{"compound": "Co2PtAl", "space_group": "Pmmm", "method": "revPBE", "remark": "doubtful: it includes the strain energy of another functional's geometry", "E_f [eV atom⁻¹]": -0.24}
{"compound": "ordered Hf₀.₂Zr₀.₈N", "space_group": "No. 166", "method": "LAK", "remark": "doubtful: it includes the strain energy of another functional's geometry", "E_f [eV atom⁻¹]": -1.83}
{"compound": "LaFeSi", "space_group": "P4/nmm", "method": "MACE-MPA-0 (machine-learned potential)", "E_f [eV atom⁻¹]": -0.59}
{"compound": "ordered Al₀.₆₂₅In₀.₃₇₅P₀.₇₅As₀.₂₅", "space_group": "No. 5", "method": "r2SCAN+D3(BJ)", "remark": "doubtful: it includes the strain energy of another functional's geometry", "E_f [eV atom⁻¹]": -0.55}
{"compound": "Ti2C", "space_group": "Fd-3m", "method": "GGA-PBE", "E_f [eV atom⁻¹]": -0.70}
{"compound": "ordered Sc₀.₅Al₀.₅N", "space_group": "No. 59", "method": "MACE-MPA-0+D3(BJ) (machine-learned potential)", "E_f [eV atom⁻¹]": -1.68}
{"compound": "ordered Si₀.₅Sn₀.₁₂₅Ge₀.₃₇₅", "space_group": "No. 215", "method": "PET-OMat-S (machine-learned potential)", "E_f [eV atom⁻¹]": 0.08}
{"compound": "Ge₂Sc₂Te₅", "space_group": "No. 8", "method": "PW91", "remark": "doubtful: it includes the strain energy of another functional's geometry", "E_f [eV atom⁻¹]": -0.69}
{"compound": "C54 TiSi2", "space_group": "Fddd", "method": "PET-MAD-S 1.6 (machine-learned potential)", "E_f [eV atom⁻¹]": -0.53, "observed": "formation enthalpy = -171 kJ/mol (solute-solvent drop calorimetry)"}
{"compound": "ordered W₀.₅Mo₀.₅Te₂", "space_group": "No. 12", "method": "DFT-LDA", "remark": "doubtful: it includes the strain energy of another functional's geometry", "E_f [eV atom⁻¹]": -0.19}
{"compound": "ordered GeSe₀.₅Te₀.₅", "space_group": "No. 11", "method": "r2SCAN+rVV10", "E_f [eV atom⁻¹]": -0.10}
{"compound": "rock-salt TaC", "space_group": "Fm-3m", "method": "vdW-DF-C09", "remark": "doubtful: it includes the strain energy of another functional's geometry", "E_f [eV atom⁻¹]": -0.75, "observed": "formation enthalpy = -146.5 kJ/mol (298 K)"}
{"compound": "rhombohedral AlLaO₃", "space_group": "No. 167", "method": "GGA-PBE", "E_f [eV atom⁻¹]": -3.24, "observed": "formation enthalpy = -1801.6 kJ/mol (perovskite, 298 K)"}
{"compound": "ordered MgSn₀.₅Si₀.₂₅Ge₀.₂₅N₂", "space_group": "No. 1", "method": "GGA-PBE", "remark": "doubtful: it includes the strain energy of another functional's geometry", "E_f [eV atom⁻¹]": -0.65}
{"compound": "ordered HgS₀.₅Te₀.₅", "space_group": "No. 160", "method": "r2SCAN+D3(BJ)", "remark": "doubtful: it includes the strain energy of another functional's geometry", "E_f [eV atom⁻¹]": -0.16}
{"compound": "ordered InSbS₁.₅Te₁.₅", "space_group": "No. 8", "method": "PBE+D3(BJ)", "E_f [eV atom⁻¹]": -0.35}
{"compound": "Mo₃SSe₃Te₂", "space_group": "No. 8", "method": "MACE-MPA-0+D3(BJ) (machine-learned potential)", "E_f [eV atom⁻¹]": -0.58}
{"compound": "BiSbSeTe₂", "space_group": "No. 12", "system": "two-dimensional (2D) nanosheet, 1-layer-thick film", "method": "PBE+D3(BJ)", "E_f [eV atom⁻¹]": -0.16}
{"compound": "cubic GaP", "method": "PET-OMat-S+D3(BJ) (machine-learned potential)", "E_f [eV atom⁻¹]": -0.40, "observed": "formation enthalpy = -103 kJ/mol (from red phosphorus, at 298 K, by solution calorimetry in liquid tin)"}
{"compound": "ordered In₀.₂₅Ga₀.₇₅AlO₃", "space_group": "No. 146", "method": "GGA-PBEsol", "E_f [eV atom⁻¹]": -2.46}
{"compound": "Cd10SeSTe8", "space_group": "Cm", "method": "PET-MAD-S 1.6 (machine-learned potential)", "E_f [eV atom⁻¹]": -0.60}
{"compound": "ordered Al₀.₃₇₅Ga₀.₆₂₅Te₀.₂₅Se₀.₂₅S₀.₅", "space_group": "No. 1", "method": "r²SCAN", "remark": "doubtful: it includes the strain energy of another functional's geometry", "E_f [eV atom⁻¹]": -0.66}
{"compound": "Na2BiSbO6", "space_group": "R3", "method": "r²SCAN", "E_f [eV atom⁻¹]": -1.58}
{"compound": "zinc-blende ZnTe", "method": "MACE-MPA-0+D3(BJ) (machine-learned potential)", "E_f [eV atom⁻¹]": -0.38, "observed": "formation enthalpy = -28.5 kcal/mol (298 K)"}
{"compound": "Ba₄F₄BrClI₂", "space_group": "No. 107", "method": "r²SCAN", "E_f [eV atom⁻¹]": -3.41}
{"compound": "In₅Ag₄AuSn₂", "space_group": "No. 8", "method": "GGA-PBEsol", "E_f [eV atom⁻¹]": -0.04}
{"compound": "Zn₄Hg₂CdBeSe₄Te₄", "space_group": "No. 42", "method": "PET-OMat-S+D3(BJ) (machine-learned potential)", "E_f [eV atom⁻¹]": -0.38}
{"compound": "Sb₆Te₅Se", "space_group": "No. 156", "method": "r2SCAN+D3(BJ)", "remark": "doubtful: it includes the strain energy of another functional's geometry", "E_f [eV atom⁻¹]": -0.12}
{"compound": "BiV₆Sb₃", "space_group": "No. 160", "method": "GGA-PBEsol", "E_f [eV atom⁻¹]": -0.11}
{"compound": "BiKS₂", "space_group": "No. 166", "method": "PET-MAD-S 1.6+D3(BJ) (machine-learned potential)", "E_f [eV atom⁻¹]": -1.04}
{"compound": "CuSnO2", "space_group": "P4mm", "system": "sheet, 1 layer", "method": "MACE-MPA-0 (machine-learned potential)", "remark": "doubtful: it includes the strain energy of another functional's geometry", "E_f [eV atom⁻¹]": -0.96}
{"compound": "YB₆", "space_group": "No. 221", "method": "optB88-vdW", "remark": "doubtful: it includes the strain energy of another functional's geometry", "E_f [eV atom⁻¹]": -0.44}